1. Be1 Mg2 Rh2 Zn1 (space group #123): r²SCAN formation enthalpy -0.37 eV atom⁻¹
2. As1 Ba1 Bi1 Cd1 (space group #139): r2SCAN+rVV10 formation enthalpy -0.79 eV atom⁻¹
3. rocksalt rubidium chloride (space group #225): HSE06 formation enthalpy -2.07 eV atom⁻¹ [experimental value: formation enthalpy -430.8 kJ/mol (298 K)]
4. α-rubidium azide: r2SCAN+rVV10 formation enthalpy -0.24 eV atom⁻¹ [experimental value: formation enthalpy -0.2929 kJ/mol (thermochemical measurement)]
5. NiAs-type lanthanum monoiodide: r²SCAN formation enthalpy -1.26 eV atom⁻¹
6. YbBi2 (space group Cmcm): r2SCAN+rVV10 formation enthalpy -0.65 eV atom⁻¹
7. Cs2 H3 Li1 O3 (space group #189): r²SCAN formation enthalpy -1.37 eV atom⁻¹
8. Br1 F4 I1 Pb3 (space group #107): r2SCAN+rVV10 formation enthalpy -2.04 eV atom⁻¹